DFT results

We ran mBEEF on the (100) surface of orthorhombic AlPt2 in Pnma (8.1 Å thick) and found that its electron work function is 4.90 eV.

We ran HSE03 on tetragonal CuAg3 in P4/mmm and found that its theoretical band-gap energy is 0.00 eV.

We ran HSE06 on Au on the Mg site in tetragonal WZn2MgN4 in I-42m (site fraction 1/5) and found that its theoretical largest spacing between adjacent energy levels near the Fermi level is 1.722 eV, its theoretical gap between the highest occupied and lowest unoccupied levels is 1.083 eV, its total magnetic moment per cell is 1 μB and its maximum local spin moment is 0.354 μB.

We ran rev-vdW-DF2 on Ta on the Ge site in hexagonal Ni2Ge in P6_3/mmc (site fraction 1/12) and found that its DOS near EF (about ±0.4 eV) is 0.558 states/eV per atom.

When trigonal PdZr6Te2 in P31m is calculated with r2SCAN, the cell length a is 7.774 angstrom and the unit-cell parameter c is 3.764 angstrom.

When the (110) surface of tetragonal Zn8Rh in I4/mmm (11.5 Å thick) is calculated with vdW-DF-cx, the electron work function is 4.43 eV.

When monoclinic CoNbHfSi2 in C2/m is calculated with r2SCAN, the atomic volume is 14.7 Å3/atom.

We ran optB88-vdW on orthorhombic CoScP in Pnma and found that its DOS near EF (about ±0.4 eV) is 0.707 states/eV per atom.

When Al on the vanadium site in zircon-type VLuO4 (site fraction 1/6) is calculated with r2SCAN, the total magnetic moment per cell is 2 μB and the maximum local spin moment is 0.362 μB.

We ran TPSS on BaRu2O6 in P-31m (remark: doubtful: it includes the strain energy of another functional's geometry) and found that its ΔEf is -1.44 eV/atom.

We ran r2SCAN+D3(BJ) on a neutral Se-on-S antisite in Hf3TaS2Se6 in P2/m (36-atom cell) and found that its DOS near EF (about ±0.4 eV) is 0.292 states/eV per atom.

When a neutral Zr-on-Pd antisite in Zr2RuPd in P4/mmm (32-atom cell) is calculated with TASK, the DOS near EF (about ±0.4 eV) is 0.767 states/eV per atom.

When trigonal Sn2SiGeTe6 in P31m is calculated with r2SCAN+rVV10, the atomic volume is 31.7 Å3/atom.

When monoclinic MoTiSe4 in C2/m is calculated with optB86b-vdW, the DOS near EF (about ±0.4 eV) is 0.632 states/eV per atom.

We ran LDA on neutral P on the Sb site in orthorhombic AlGa3P3Sb in Pmm2 (32-atom supercell, elemental reference states) (remark: doubtful: it includes the strain energy of another functional's geometry) and found that its formation energy E_f is -0.57 eV.

We ran PBEsol on rhombohedral SrCsF3 in R-3c and found that its theoretical largest spacing between adjacent energy levels near the Fermi level is 6.434 eV and its theoretical gap between the highest occupied and lowest unoccupied levels is 6.434 eV.

When orthorhombic Zn3BeSe2S2 in Cmm2 is calculated with PBEsol, the ΔEf is -0.77 eV/atom.

We ran optPBE-vdW on Hg on the Ag site (site 1 of 2) in monoclinic HfAg2Fr2Se4 in C2 (site fraction 1/8) (remark: doubtful: the moment doesn't fit the electron count, so bands are partly filled on this k-mesh) and found that its total magnetic moment per cell is 0.740 μB and its maximum local spin moment is 0.167 μB.

We ran PBEsol+SOC on monoclinic MoCsO3 in P2_1/m and found that its magnetic moment per atom is 0.20 μB per atom.

When the neutral In self-interstitial in tetragonal Al2In5PAs6 in I-4m2 (28-atom supercell, elemental reference states) is calculated with r2SCAN, the formation energy E_f is 3.04 eV.

We ran r2SCAN on the (100) surface of Co3NiCu3 in I4mm (5.0 Å film) and found that its DOS near EF (about ±0.2 eV) is 0.685 states/eV per atom, its DOS spin polarization near EF is -50.26 % and its maximum local spin moment is 2.080 μB.

We ran PBEsol on the (10-11) surface of trigonal Mg2SrP2O8 in P-3 (7.8 Å thick) and found that its ionization potential (IP) is 6.41 eV.

We ran SCAN+rVV10 on the (100) surface of tetragonal FeLiCl4 in I-4 (11.1 Å thick) and found that its magnetic moment per atom is 0.83 μB per atom.

When the (100) surface of monoclinic Ni4Co in C2/m (10.6 Å thick) is calculated with r2SCAN-L, the DOS near EF (about ±0.2 eV) is 1.251 states/eV per atom, the DOS spin polarization near EF is -77.61 % and the maximum local spin moment is 1.848 μB.

We ran r2SCAN on the (010) surface of monoclinic BiY6Se5 in C2/m (6.1 Å thick) and found that its surface energy per unit area is 0.95 J/m^2.

When orthorhombic Ru12MoV3 in Imm2 is calculated with PET-OMAD-S (machine-learned potential), the ΔEf is -0.11 eV/atom.

We ran optPBE-vdW on Cr on the Si site in ZnSiO3 ilmenite (site fraction 1/8) and found that its energy of substitution is 2.53 eV.

We ran HSE06 on orthorhombic AgZnCsS2 in Cmme and found that its density is 4.495 g/cm3, its mean nearest-neighbour distance is 2.619 angstrom, its cell length a is 6.088 angstrom, its lattice constant b is 13.93 angstrom, its unit-cell parameter c is 6.452 angstrom and its average nearest-neighbor distance around Zn (CN = 4) is 2.389 angstrom.

We ran HSE06 on orthorhombic In2S3 in Fddd and found that its theoretical largest spacing between adjacent energy levels near the Fermi level is 1.851 eV and its theoretical gap between the highest occupied and lowest unoccupied levels is 1.851 eV. As measured, In2S3 (I41/amd) has a band gap of 2.12 eV (powder, optical characterisation).

When tetragonal Sn2CuLi2 in I4_1/amd is calculated with r2SCAN, the atomic volume is 18.8 Å3/atom.

We ran MACE-MPA-0 (machine-learned potential) on orthorhombic MgCa3S2O2 in Cmmm and found that its ΔEf is -2.19 eV/atom.

We ran PBEsol on the (100) surface of tetragonal InPtRh2 in I4/mmm (6.0 Å thick) and found that its surface energy per unit area is 1.89 J/m^2.